Calculated properties

compound, space group, observed, method, V/N [Å3/atom]
CuInO2, P63/mmc, CuInO2 (R-3m): volume 13.60 Å³/atom (diffraction), LDA, 13.1